First-principles data

## Sn3Ge6Si (Cm), Al substituting for Sn (site 1 of 3), 1 in 9
HSE03 results
DOS within ~0.4 eV of E_F: 0.143 states/eV per atom

## Ca2Pt3Cu (R-3m), lithium substituting for copper, substituted fraction x = 1/4
r²SCAN+rVV10 results
substitution energy E_sub: -0.17 eV

## ordered Cd0.25Zn0.75Te (R3m), indium substituting for cadmium, substituted fraction x = 1/4
r²SCAN+SOC results
remark: doubtful: it includes the strain energy of another functional's geometry
substitution energy E_sub: 1.16 eV

## ordered Zr0.4Ti0.6N (Immm), (010)-oriented surface, 8.8 Å thick film
DFT (PBEsol) results
specific surface energy: 1.52 J m-2

## CdS (R3m), (11-20)-oriented surface, 4.1 Å thick film
N12-SX results
CBM depth below vacuum: 3.22 eV
lab value: CdS (P63mc): electron affinity 4.8 eV (single crystal, photoemission)

## Au2BrI, sheet
WC results
remark: doubtful
CBM depth below vacuum: 2.59 eV

## Au3CuSn4 (P-3m1), antimony substituting for tin (site 1 of 4), substituted fraction x = 1/24
SG4 results
remark: doubtful: it includes the strain energy of another functional's geometry
substitution energy E_sub: 0.30 eV

## epsilon-VPO5 (Cc), germanium substituting for phosphorus, substituted fraction x = 1/4
DFT (r2SCAN) results
total spin moment per cell: 1 Bohr magnetons
largest local magnetic moment (spin contribution): 0.288 Bohr magnetons

## Mg2PtAl (P63/mmc)
PET-OMAD-S (machine-learned potential) results
remark: without LO-TO splitting
highest optical phonon frequency at Γ: 333 cm^-1

## CoFe, (110) film, about 8 Å thick, with Ru for the outermost Fe
WC results
magnetic moment: 1.89 Bohr magnetons per atom

## YHf2Zr3N6 (C2/m), (100) surface, 20.6 Å film
DFT (PBEsol) results
DOS within ~0.2 eV of E_F: 0.305 states/eV per atom

## Ru2Pt3 (R-3m), (10-11)-oriented surface, 4.7 Å thick film
DFT (PBEsol) results
vacuum work function: 5.27 eV

## Au3Ag3In2 (P3m1), (11-20)-oriented surface, 7.4 Å thick film
HISS results
remark: doubtful: it includes the strain energy of another functional's geometry
specific surface energy: 0.62 J m-2

## B7N5P2 (R3m), silicon substituting for phosphorus (site 2 of 2), 25% Si doping
r²SCAN+D4 results
remark: doubtful: the k-mesh, or the interpolation on it, may be too coarse
DOS within ~0.4 eV of E_F: 0.072 states/eV per atom

## ScTlGeBr6 (P312)
hybrid DFT (HSE06) results
volume: 35.6 Å3/atom

## PdNi4AlP (P4/mmm), cobalt substituting for palladium, substituted fraction x = 1/4
AM05 results
remark: doubtful: the average over energy may be far from the value at the Fermi level itself, and can even change the other way
DOS within ~0.4 eV of E_F: 0.467 states/eV per atom

## MgY3Pd2CuAl2 (Amm2)
DFT (PBEsol) results
computed E_g: 0.00 eV

## InBiTe2 (R3m), (11-20)-oriented surface, 13.1 Å thick film
r²SCAN+SOC results
CBM depth below vacuum: 4.20 eV

## Ca2Zn4Ga3Si (P-4m2), indium substituting for zinc (site 3 of 3), substituted fraction x = 1/12
hybrid DFT (HSE06) results
DOS within ~0.4 eV of E_F: 0.270 states/eV per atom

## Ta7Mo (R-3m), (11-20) surface, 4.6 Å film
DFT (PBEsol) results
specific surface energy: 2.70 J m-2

## stannite Cu2ZnSnS4, rhodium substituting for zinc, substituted fraction x = 1/4
DFT (PBEsol) results
remark: doubtful
total spin moment per cell: 0.099 Bohr magnetons
largest local magnetic moment (spin contribution): 0.035 Bohr magnetons

## Y5GaSe4 (I4/m)
DFT (PBEsol) results
DOS within ~0.4 eV of E_F: 0.352 states/eV per atom

## As2Se3 (C2/m), 2D slab, 1-layer-thick film
PET-OMat-S+D3(BJ) (machine-learned potential) results
cleaving energy: 0.48 J m-2

## Mn3Pt2Ni5 (Pmmm), (110)-oriented surface, 8.4 Å thick film
DFT-LDA results
magnetic moment: 1.40 Bohr magnetons per atom